- Ga4P4Se3S13 (P1): r²SCAN+rVV10 V/N 24 Å³/atom
- pyrite-type nickel diphosphide: r²SCAN+rVV10 V/N 13 Å³/atom; vs measured: NiP2 (C2/c): volume 14.59 Å³/atom (diffraction)
- CuPt-ordered Ga2SbAs: r²SCAN V/N 26 Å³/atom
- AlTh3Si3H2 (P-62m): r²SCAN V/N 20 Å³/atom